| Formula | Space group | experiment | Method | Cell volume per atom [A^3/atom] |
|---|---|---|---|---|
| rhombohedral nickel subsulfide | - | volume 13.60 Å³/atom (diffraction) | rev-vdW-DF2 | 13 |
| NiPtAg₂Ru₄ | P4/mmm, no. 123 | - | PET-OMat-S (machine-learned potential) | 15 |